Simulation summary

| formula | space group | case | theory | result | expt. |
|---|---|---|---|---|---|
| trigonal SrLa₄Si₃O₁₃ | No. 147 | NSP calculation | r2SCAN | density 5.25 g cm⁻³; cohesive energy Ec 6.83 eV per atom | - |
| orthorhombic NaPb₄Se₅(011) surface | No. 71 | - | r²SCAN+rVV10 | workfunction 4.50 eV | - |
| tetragonal Fe₂WO₆ | No. 136 | - | r2SCAN | shear elastic modulus 100 GPa; E-modulus 258 GPa | - |
| cubic Mg₄Ir₇As₆ | No. 229 | - | r2SCAN | mean atomic volume 15.7 Å³/atom | volume = 15.53 Å³/atom (diffraction) |
| tetragonal CdIn₂GeN₄ | No. 121 | - | derived from HSE06, and from the study of doping limits (r²SCAN, against HSE06's band edges) | Fermi energy range ΔEF between the two doping limits 0.93 eV | - |
| CoGa35N36 | P3m1 | - | r²SCANh | mean atomic volume 11.3 Å³/atom | - |
| ZnHfN2 | P3m1 | interstitial Ag | r²SCAN, against HSE06's band edges | donor ionization energy 0.39 eV; EA − EV 2.97 eV; deepest defect energy level (above the VBM or below the CBM, whichever is closer) 0.39 eV | - |
| monoclinic Cs₃(SH)S | No. 14 | - | derived from HSE06, and from the study of self-trapping (r²SCAN+rVV10, with the carrier's self-interaction removed), with any spin-orbit correction | calculated band gap (including any spin-orbit correction) minus the self-trapped hole level depth 1.82 eV | - |
| cubic Nb₆OsPt(210) surface | No. 200 | - | r2SCAN | workfunction 4.11 eV | - |
| monoclinic ScGaO₃ | No. 12 | - | r2SCAN | density 4.59 g cm⁻³; formation energy with respect to competing phases 0 meV per atom; cohesive energy Ec 6.05 eV per atom | - |
| rhombohedral MnNi₄Zn₃(011̄8) surface | No. 166 | - | r2SCAN | ΔE_H* (r2SCAN) -0.801 eV; ΔE_CO* (r2SCAN) -1.97 eV; r2SCAN adsorption energy of H relative to that of CO 1.17 eV | - |
| orthorhombic BaAg₂SnS₄ | No. 23 | - | HSE06 | hole Fermi surface complexity factor (HSE06) 1.0; HSE06 hole effective mass along the lightest direction 0.37 mₑ; largest eigenvalue of the HSE06 hole effective mass tensor 0.79 mₑ; minimum same-k energy spacing between the topmost valence band and the next near the valence band maximum in HSE06 1.86 eV; assured Nv*K* for holes (HSE06) 1.0; assured DOS mass md* for holes from HSE06 0.47 mₑ | - |
| Co3N | P6322 | dilute Al solute | r2SCAN | solution energy of Al relative to its pure element -0.83 eV; dissolution energy of aluminum at saturation 2.43 eV; Al solute misfit volume ΔV 1.3 Å^3 | - |
| L10 PtCd | - | - | r2SCAN | bulk modulus B0 159 GPa | - |
| monoclinic Na₃InS₃ | No. 15 | - | HSE06 | calculated band gap 3.36 eV | - |
| orthorhombic Pr₂CuGe₃ | No. 69 | - | r²SCAN+rVV10 | mean atomic volume 21.5 Å³/atom | - |